First-principles data

LiAsBr4 (C2/m) by PBE+D3(BJ) (remark: without LO-TO splitting) → top zone-centre optical mode 288 1/cm
YTaO4 (P-4m2) by DFT (r2SCAN) → cell volume per atom 11.4 Å³/atom; vs experiment: YTaO4 (P2/c): volume = 12.21 Å³/atom (diffraction)